Simulation summary

Within HSE06, Tl$_{3}$HgCl$_{5}$ in Fm$\bar{3}$m, no. 225 is found to have a calculated band-gap energy of 3.6 eV.
Rb$_{2}$NiO$_{3}$ in Cmcm, no. 63 was studied in r2SCAN+rVV10, where its E$_{f}$ equals -1.3 eV per atom.
orthorhombic bismuth trifluoride was studied in r2SCAN, where its volume per atom equals 14 Å^3/atom. Experiment gives BiF3 (Fm-3m) a volume of 12.10 Å³/atom (295 K, diffraction).
SnSe2 in P-3m1 was studied in PBE, where its theoretical density equals 5.05 g/cm3, its formation energy with respect to competing phases equals -31 meV/atom and its atomization energy per atom equals 3.15 eV per atom. In the lab, it shows a density of 6.01 g/cm³ (trigonal) and a cohesive energy of 3.03 eV per atom (heats of formation).
Within r2SCAN, Fe$_{5}$O$_{6}$Cl$_{3}$ in P$\bar{3}$m1, no. 164 is found to have an E$_{f}$ of -1.4 eV per atom.
LaPdCu in P6$_{3}$/mmc, no. 194 was studied in r2SCAN, where its E$_{f}$ equals -0.6 eV per atom.
FePtGe$_{2}$ in P2$_{1}$/m, no. 11 was studied in r2SCAN with spin-orbit coupling, self-consistent, where its self-consistent r2SCAN magnetocrystalline anisotropy constant K equals 1.83 MJ/m³ and its self-consistent r2SCAN magnetic anisotropy energy per magnetic atom equals 0.689 meV.
Within r2SCAN+rVV10, Rb$_{2}$Mn$_{7}$Se$_{8}$ in C2, no. 5 is found to have a magnetic moment of 0.3 Bohr magnetons per atom.
Within HSE06, CsRuF3 in P4/mmm is found to have a calculated band-gap energy of 2.8 eV.
Within r2SCAN+U, Co6Fe3Ge3O16 in R3m is found to have an E$_{f}$ of -1.6 eV per atom.
KLiZnTe$_{2}$ in I$\bar{4}$m2, no. 119 was studied in an optimally tuned hybrid with spin-orbit coupling, where its calculated band-gap energy equals 2.7 eV.
KLiF2 in C2/c was studied in HSE06, where its calculated lowest direct bandgap equals 8.67 eV.